Calculations on Cu₂TiWO₆ [R3] with LDA+U (remark: doubtful) yield a reciprocal of the direction-averaged inverse hole effective mass of 3.810 m₀.
With Stillinger-Weber (force field), we obtain for Cd₃HgZn₂Se₆ [P3m1] ((0001) in-plane biaxial strain of +1.5%) a mean atomic volume of 26.4 Å³ per atom.
Calculations on CsKTeCl6 [F-43m] (+1% uniaxial strain along [110]) with HSE06@PBE yield a calculated E_gap of 3.47 eV.
Calculations on BaPbTi₂O₆ [Amm2] (at a pressure of 9 GPa) with GLLB-SC (remark: doubtful) yield a reciprocal of the direction-averaged inverse hole effective mass of 0.951 m₀.
Calculations on LaYAl₂O₆ [P4/mmm] with RPBE yield a formation energy of -3.04 eV per atom.
In the lab, FeNi (P4/mmm) shows a volume of 11.49 Å³/atom (diffraction). With AM05, we obtain for FeNi [Pm-3m] a mean atomic volume of 11.0 Å³ per atom.
Calculations on EuPd2C2 [Fddd] with PBE+U yield a mean atomic volume of 15.2 Å³ per atom.
Calculations on HfZrO4 [P21] (-3.6% biaxial strain in the (001) plane) with PBE0@PBE yield a calculated E_gap of 6.61 eV.
Calculations on ordered Sc₀.₅In₀.₅N [R-3m] with PBE yield a reciprocal of the direction-averaged inverse hole effective mass of 0.421 m₀, an isotropic shear modulus μ (Hill approximation) of 110.9 GPa, a modulus of elasticity (Hill average) of 275.8 GPa, an elastic stiffness c11 of 352.8 GPa and an elastic stiffness c12 of 102.5 GPa.
With LDA, we obtain for NaZnHCl₂ [Pmmm] (at a pressure of 15 GPa) a calculated minimum vertical band gap of 3.370 eV.
Calculations on CuCo₂AlO₄ [C2/m] (at a pressure of 3 GPa) with LDA yield a calculated E_gap of 0.00 eV.
With PBEsol, we obtain for Pd₂RuNiGe₂ [P-6m2] (at a pressure of 5 GPa) a density of states N(E) averaged over approximately EF ± 0.2 eV of 0.537 states/eV per atom.